## Au8Ag3Al2 [Cmmm], (010) surface, 7.5 Å film
hybrid DFT (HSE06) results
remark: doubtful: it includes the strain energy of another functional's geometry
surface energy per unit area: 1.08 J/m2

## orthorhombic Pb4 S4 Se1 Sn1 [Imm2], (010) surface, slab thickness = 8.9 Å
hybrid DFT (HSE06) results
calculated Eg (direct): 1.208 eV

## diamond cubic silicon, Mo_{Si} center, 1 in every 54 substituted
DFT (PBEsol) results
substitution energy E_sub: 3.25 eV

## hexagonal B3 Ru2 [P6_3/mmc], Cl_{B} center (6-fold site), 1 in every 24 substituted
DFT (r2SCAN) results
electronic DOS in a window of about ±0.4 eV centered on the Fermi energy: 0.336 states/eV per atom

## tetragonal C2 Cu1 Na1 [P4/mmm], (110) surface, slab thickness = 15.8 Å
hybrid DFT (HSE06) results
ionization energy: 5.99 eV

## FeCo3Pd2 [P-3m1], (10-10) surface, 6.8 Å film
DFT (r2SCAN) results
calculated band-gap energy: 0.00 eV

## cubic Ag2 Ga1 Zn1 Zr12 [Fm-3]
PET-MAD-S 1.6 (machine-learned potential) results
aggregate shear-wave velocity VS: 2.261 km/s
Debye temperature from elastic constants: 273.2 K

## BaCaCdSb2 [Cmc21]
HSE12s results
calculated Eg (direct): 1.013 eV

## trigonal Pt1 Se2 Te2 Zr1 [P3m1], As_{Se} center (next to 3 Zr), 1 in every 8 substituted
r²SCAN+rVV10 results
electronic DOS in a window of about ±0.4 eV centered on the Fermi energy: 0.184 states/eV per atom

## hexagonal calcium zinc oxysulfide (CaZnOS) [P6_3mc], (11-20) surface, slab thickness = 7.5 Å
HSEsol results
calculated band-gap energy: 3.97 eV
lab value: CaZnOS (P63mc): optical gap 4.5 eV (the peak of the host exciton's band, not its onset, at 10 K, by luminescence excitation spectroscopy, on a powder)

## orthorhombic Cs1 Pd1 Rb1 S2 [Imm2]
hybrid DFT (HSE06) results
calculated Eg (direct): 2.724 eV

## trigonal samarium oxysulfide (Sm2O2S) [P-3m1], (10-11) surface, slab thickness = 5.9 Å
DFT (PBEsol) results
avg. NN distance rNN: 2.263 angstrom
distance between the top and bottom atomic planes of the slab: 4.683 angstrom
separation of the closest pair of atoms: 2.106 angstrom

## monoclinic Hf1 Se2 Ta1 Te2 [P2/m], ultrathin sheet, 3-layer
rVV10 results
cleaving energy: 0.47 J/m2

## triclinic Mo3 Se7 Ta1 Te1 [P1], As_{Se} center (site 1 of 7), 1 in every 14 substituted
r²SCAN+D3(BJ) results
electronic DOS in a window of about ±0.4 eV centered on the Fermi energy: 0.439 states/eV per atom

## HfMnO4 [P2/c], (010) surface, 10.3 Å film
hybrid DFT (HSE06) results
remark: not the ground state
surface energy per unit area: 1.01 J/m2

## monoclinic ordered Mg0.5Hg0.5PbAs2 [C2]
GAM results
calculated band-gap energy: 0.00 eV